PET-OMat-S (machine-learned potential) run on rock-salt LaN [Fm-3m, cubic] finished: atomic volume = 18.7 Å³ per atom [measured: volume 18.30 Å³/atom (diffraction)]
DFT-r2SCAN run on NiTiGe2 [Pmn21, orthorhombic] finished: atomic volume = 14.7 Å³ per atom